DFT results

B2 NiAl (Pm-3m) by DFT-PBEsol => density of states within about 0.2 eV of the Fermi level 0.417 states/eV per atom, mean Fermi velocity 7.295 10⁵ m/s, shear modulus (Hill average) 77.70 GPa, Young's modulus (Hill average) 202.8 GPa, elastic constant C11 221.4 GPa, elastic constant C12 148.8 GPa; vs observed: shear modulus 71.5 GPa (B2, 298 K), Young's modulus 206 GPa (B2), C11 211.5 GPa (single crystal), C12 135.4 GPa (single crystal)
Ta3TiW2C3 (P3m1, No. 156) by hybrid DFT (HSE06) => density of states within about 0.2 eV of the Fermi level 0.329 states/eV per atom
InPtAu6 (I4/mmm) by AM05 => density of states within about 0.2 eV of the Fermi level 0.305 states/eV per atom
Ta3Pt3Cu4 (P3m1) by r²SCAN-L => density of states within about 0.2 eV of the Fermi level 0.540 states/eV per atom
Mg2RhIn (Cmcm, No. 63), +2.4% shear strain between [001] and [010] by DFT (LDA) => density of states within about 0.2 eV of the Fermi level 0.438 states/eV per atom
NiAg2CuIn2 (P3m1), -3% biaxial strain in the (0001) plane by DFT (r2SCAN) => density of states within about 0.2 eV of the Fermi level 0.281 states/eV per atom, energy relative to the unstrained cell 19.97 meV/atom, mean in-plane stress, positive in tension -6.659 GPa
CaLaCo2Si4 (Amm2) by HSE12 => density of states within about 0.2 eV of the Fermi level 0.350 states/eV per atom
K2TaBr6 (Fm-3m, No. 225), +2.4% uniaxial strain along [110] by DFT-PBEsol => density of states within about 0.2 eV of the Fermi level 0.870 states/eV per atom, energy relative to the unstrained cell 0.940 meV/atom, uniaxial stress, positive in tension 0.386 GPa
ε-Ag3Sn (Pmmn), -2% biaxial strain in the (100) plane by HISS => density of states within about 0.2 eV of the Fermi level 0.194 states/eV per atom
MnNi7 (Cmmm, No. 65), on the lattice of MnPd7 by DFT (r2SCAN) => density of states within about 0.2 eV of the Fermi level 0.896 states/eV per atom, spin polarisation near the Fermi level -63.15 %, largest spin moment on one atom 4.068 μB
La2Mo2C3 (C2/m, No. 12), -1.5% biaxial strain in the (100) plane by DFT-PBEsol (remark: doubtful: the average over energy may be far from the value at the Fermi level itself, and can even change the other way) => density of states within about 0.2 eV of the Fermi level 0.430 states/eV per atom
ordered Mg0.25Cd0.25Hg0.5Te (I-4m2, No. 119) by DFT-PBEsol => density of states within about 0.2 eV of the Fermi level 0.470 states/eV per atom